{"compound": "w-BN", "space_group": "P63mc", "system": "-1% uniaxial strain along [0001]", "expt.": "unstrained BN (F-43m): volume 5.91 Å³/atom (diffraction)", "method": "non-SCC DFTB (tight binding)", "average volume per atom [Å^3/atom]": 6}
{"compound": "double perovskite Ba₂YTaO₆", "space_group": "Fm3̄m", "method": "DFT-PBEsol", "VRH Poisson's ratio": 0.264, "aggregate compressional wave velocity VP [km s⁻¹]": 6.078, "transverse sound velocity vt of the polycrystalline aggregate [km s⁻¹]": 3.442, "θD from the mean sound velocity [K]": 463.1}
{"compound": "InGaAl₄N₆", "space_group": "P3m1", "method": "DFT-PBEsol", "average volume per atom [Å^3/atom]": 11}
{"compound": "Ni4B3", "space_group": "C2/c", "expt.": "volume 8.52 Å³/atom (diffraction)", "method": "DFT-PBEsol", "average volume per atom [Å^3/atom]": 8}
{"compound": "Y₂Mn₂O₇", "space_group": "Fd3̄m", "method": "SCAN", "maximum local spin moment [Bohr magnetons]": 2.790}
{"compound": "NaMgPO₃", "space_group": "Cmcm", "method": "DFT-PBEsol", "softest optical mode frequency at q = 0 (negative if unstable) [cm^-1]": -810.1}
{"compound": "zinc-blende KCl", "expt.": "KCl (Fm-3m): formation enthalpy -436.5 kJ/mol (298 K)", "method": "DFT-PBE", "enthalpy of formation [eV/atom]": -1.9}
{"compound": "zinc-blende GaSb", "space_group": "F4̄3m", "method": "PET-MAD-S 1.6+D3(BJ) (machine-learned potential)", "average volume per atom [Å^3/atom]": 28}
{"compound": "InBNP", "space_group": "R3m", "method": "DFT (LDA)", "remark": "doubtful: the gap is so narrow that the bands may be crossed or inverted", "calculated direct gap Eg,dir [eV]": 0.123}
{"compound": "HfMoN₂", "space_group": "P6̄m2", "method": "WC", "DOS within ~0.2 eV of EF [states/eV per atom]": 0.631, "⟨vF⟩ [10⁵ m/s]": 2.843}
{"compound": "CoNiO₂", "space_group": "P2/m", "system": "-2% biaxial strain in the (010) plane", "method": "DFT-PBE", "a-axis lattice constant [Å]": 2.971, "unit-cell parameter b [Å]": 2.965, "c lattice constant [Å]": 4.169, "calculated density [g/cm³]": 6.766, "mean NN distance [Å]": 2.084, "d_min(Co–first shell) [Å]": 2.084}
{"compound": "Pb₃GeSe₄", "space_group": "P4/mmm", "method": "DFT (r2SCAN)", "electron effective mass [m0]": 0.15}